DFT results

* tetragonal Ti₆ON₂ (103) surface (P4₂/mnm, No. 136): r2SCAN surface energy 2.54 J m⁻²
* trigonal Hf₃C₂N (P3̄m1, No. 164), pH: 7: a Pourbaix diagram (r2SCAN, with tabulated energies of ions and oxides) Gibbs free energy relative to the stable Pourbaix phases at 1.23 V and pH 7 5.85 eV per atom, fraction of non-O, non-H atoms dissolved or released as gas at pH 7 and 1.23 V 50 %, volume ratio of oxygen-containing solid products to the parent phase at pH 7 and 1.23 V 1.4
* rhombohedral Dy₂Rh₃Si (112̄3) surface (R3̄m, No. 166): r2SCAN surface energy 1.69 J m⁻²
* Tl9SbTe6 (I4), (114) surface: r2SCAN+rVV10 surface energy 0.38 J m⁻²
* NaYSe2 (R-3m): r2SCAN volume per atom 25.6 Å³ per atom
* orthorhombic SrCd₃O₄ (Cmmm, No. 65): HSE06 calculated minimum direct energy gap 1.43 eV, calculated Eg^SOC 1.43 eV, ρ 7.29 g/cm³, energy relative to the most stable decomposition products 20 meV atom⁻¹
* orthorhombic NiRh₂ (Immm, No. 71): r2SCAN mean formation energy of a set of vacancies 1.69 eV
* PbTeSe3 (P21/c): r2SCAN+rVV10 ρ 6.34 g/cm³, energy relative to the most stable decomposition products 53 meV atom⁻¹, cohesive energy (E_coh) 2.97 eV per atom
* tetragonal La₁₆FePd₃₁B₃₂C₁₆ (I4̄2m, No. 121): r2SCAN (remark: the magnetic order is undecided) net spin moment 0.02 μB per atom
* hexagonal PtCd₂In (112̄0) surface (P6₃/mmc, No. 194): RPBE (remark: perhaps lowered by a distortion) surface energy 0.54 J m⁻²
* orthorhombic YCu₆Al₆ (031) surface (Immm, No. 71): r2SCAN WF 4.29 eV
* trigonal Ba₂CaO₃ (P3̄m1, No. 164): rev-vdW-DF2 volume per atom 18.5 Å³ per atom
* monoclinic Cd(C₄H₄N₂)(SCN)₂ (C2/m, No. 12): r2SCAN+D4 calculated band gap Eg 2.27 eV
* Mg3Pt4Ga (R3): r2SCAN volume per atom 15.7 Å³ per atom
* tetragonal Ti₂Ta₂In (I4/mmm, No. 139), face: (1 0 5): r2SCAN, with faces that a learned potential relaxed and DFT didn't E_f (5 nm NP, from slabs relaxed by MLIP, not DFT) 0.169 eV per atom
* orthorhombic Ni₅Si (Cmmm, No. 65): r2SCAN ρ 8.53 g/cm³, energy relative to the most stable decomposition products 28 meV atom⁻¹, cohesive energy (E_coh) 4.90 eV per atom, total DOS at the Fermi energy 0.80 per eV per atom
* SrMg15Te8S8 (C2), (22-1) surface: r2SCAN surface energy 0.47 J m⁻²
* orthorhombic UMoSi (112) surface (Pnma, No. 62): r2SCAN WF 3.83 eV
* rhombohedral Mg₄Au₃In (R3̄m, No. 166): r2SCAN ΔEf -0.48 eV per atom
* Sc16Co24Ir7Pd (C2/m), (100) surface: r2SCAN surface energy 2.07 J m⁻²
* Ti2ZnN (P63/mmc), (10-10) surface: r2SCAN+rVV10 surface energy 2.01 J m⁻²
* monoclinic Hf₈Te₇Se₃₃ (C2/m, No. 12), spin polarization neglected: vdW-DF-cx calculated band gap Eg 0.59 eV
* tetragonal diiron boride (310) surface (I4/mcm, No. 140): r2SCAN surface energy 2.98 J m⁻²
* kesterite silver zinc tin sulfide: HSE06+D3 calculated minimum direct energy gap 1.74 eV, calculated Eg^SOC 1.73 eV, ρ 4.93 g/cm³, energy relative to the most stable decomposition products -12 meV atom⁻¹ [measured: density 4.822 g/cm³ (pirquitasite, X-ray density, natural mineral)]
* cubic copper germanide (Pm3̄m, No. 221): r2SCAN bulk modulus K 143 GPa
* wurtzite beryllium sulphide (P6₃mc, No. 186): r2SCAN volume per atom 14.5 Å³ per atom
* tetragonal La₂CuAl₇ (I4/mmm, No. 139), elements: metals: r2SCAN formation energy E_f of the most favorable swap defect between two different elements -0.03 eV
* orthorhombic NaGdGeO₄ (Pnma, No. 62): PBE0 (remark: the magnetic order is undecided) net spin moment 0.00 μB per atom [measured: saturation moment per atom 1.01 μB (polycrystal, in a saturating field, 0.4 K, saturation magnetisation in fields up to 7 T)]
* monoclinic Ca₂₃CuHf₄O₃₂ (Cm, No. 8): r2SCAN0 (remark: the magnetic order is undecided) net spin moment 0.02 μB per atom
* YZrCo7 (R-3m): r2SCAN ΔEf -0.13 eV per atom
* zinc-blende cadmium telluride (110) surface (F4̄3m, No. 216): r2SCAN+rVV10 surface energy 0.37 J m⁻²
* monoclinic Ag₂CdGeTeS₃ (Cm, No. 8): r2SCAN+rVV10 ρ 5.31 g/cm³, energy relative to the most stable decomposition products 41 meV atom⁻¹, cohesive energy (E_coh) 3.27 eV per atom